Computed values

formula & space group & case & method & remark & result & lab value \\
\hline
Hf$_3$Al intermetallic & Pmmn, no. 59 & - & LDA & doubtful: it includes the strain energy of another functional's geometry & formation energy from the elements -0.2 eV/atom & - \\
hafnium zirconium carbide Hf$_2$Zr$_2$C & P4/mmm, no. 123 & 3 + 3 superlattice & PBEsol & - & calculated energy band gap 0.0 eV & - \\
InCrFBrCl & Pmmm & 1 + 1 superlattice & r²SCAN & - & magnetic moment 0.8 Bohr magnetons per atom & - \\
titanium platinum silicide TiPtSi$_2$ & Cmcm, no. 63 & - & PBEsol & - & formation energy from the elements -0.7 eV/atom & - \\
Ca$_2$Ni$_3$CuSiGe & P3m1, no. 156 & 2 + 2 superlattice & SevenNet-0 (machine-learned potential) & - & formation energy from the elements -0.5 eV/atom & - \\
MgCo2Zn3SnSi & P3m1 & 2 + 2 superlattice & PBEsol & - & formation energy from the elements -0.1 eV/atom & - \\
SnGeSe4 & I-4 & 3 + 3 superlattice & r²SCAN+D3(BJ) & - & energy at which optical absorption first reaches 10 per micrometre 2.325 eV; reflectivity at 589 nm 28.88 %; RI at 589 nm 3.323; k (589 nm) 0.032; RI at 193 nm 1.865; k (193 nm) 1.761 & - \\
NbMoWAl intermetallic & P4/mmm, no. 123 & 2 + 2 superlattice & PBEsol & - & formation energy from the elements 0.0 eV/atom & - \\
ordered ZnSi$_{0.5}$Ge$_{0.5}$PSb & P1, no. 1 & 3 + 3 superlattice & r²SCAN & - & cell volume per atom 23 Å³/atom & - \\
HfFeIrGa intermetallic & F$\bar{4}$3m, no. 216 & - & HSE06 & - & formation energy from the elements -0.6 eV/atom & - \\
InSnCu$_2$ intermetallic & P$\bar{6}$m2, no. 187 & 1 + 1 superlattice & PBEsol+SOC & doubtful: it includes the strain energy of another functional's geometry & formation energy from the elements 0.0 eV/atom & - \\
SrLaLiSTe$_2$ & Cmcm, no. 63 & - & PET-OMat-S (machine-learned potential) & - & cell volume per atom 30 Å³/atom & - \\
Ba2Sr2SbBiO & Cm & 2 + 2 superlattice & MACE-MPA-0 (machine-learned potential) & - & bulk modulus B$_0$ 32 GPa & - \\
LaPt$_4$ intermetallic & I4/mmm, no. 139 & - & PBEsol & - & formation energy from the elements -0.5 eV/atom & - \\
Pt2Pd2Ni2AlGa & Pmmm & 1 + 1 superlattice & r²SCAN & - & magnetic moment 0.2 Bohr magnetons per atom & - \\
BaSr2TeSeS & P1 & 1 + 1 superlattice & HSE06 & - & average distance from Se to its 6 nearest neighbors 3.232 angstrom & - \\
LiIn$_2$AsS$_2$ & I$\bar{4}$m2, no. 119 & - & TPSSh & - & calculated energy band gap 1.4 eV & - \\
FePdNi$_2$ intermetallic & P4/mmm, no. 123 & - & r²SCAN & - & formation energy from the elements -0.1 eV/atom & - \\
Hg2 Mg1 S1 Se4 Te1 Zn3 & Cm, monoclinic & 2/2 superlattice & HSE06 & - & density ρ 5.838 g/cc; average nearest-neighbour interatomic distance 2.501 angstrom; a-axis lattice constant 21.75 angstrom; unit cell dimension b 4.178 angstrom; c-axis lattice parameter 13.74 angstrom; conventional unit cell angle β 90.17 degrees & - \\
Ge & P43212 & - & GFN1-xTB (tight binding) & - & cell volume per atom 22 Å³/atom & volume 20.45 Å³/atom (diffraction) \\
ordered In$_{0.5}$Al$_{0.5}$Sb & P6$_3$mc, no. 186 & - & HSE06 & - & calculated energy band gap 0.0 eV & - \\
tantalum molybdenum nitride TaMoN & P4/nmm, no. 129 & - & mBEEF & doubtful: it includes the strain energy of another functional's geometry & formation energy from the elements -0.8 eV/atom & - \\
Zn2SnGeAs4 & I-4 & 1 + 1 superlattice & r²SCAN & doubtful: a label or description may not fit the structure that was computed & cell volume per atom 24 Å³/atom & - \\
Fe$_3$CoPdPt intermetallic & P2/m, no. 10 & 2 + 2 superlattice & vdW-DF2 & - & density of states within about 0.4 eV of the Fermi energy 0.826 states/eV per atom; near-E$_F$ spin polarization -30.03 %; maximum atom-resolved spin moment 2.755 μB & - \\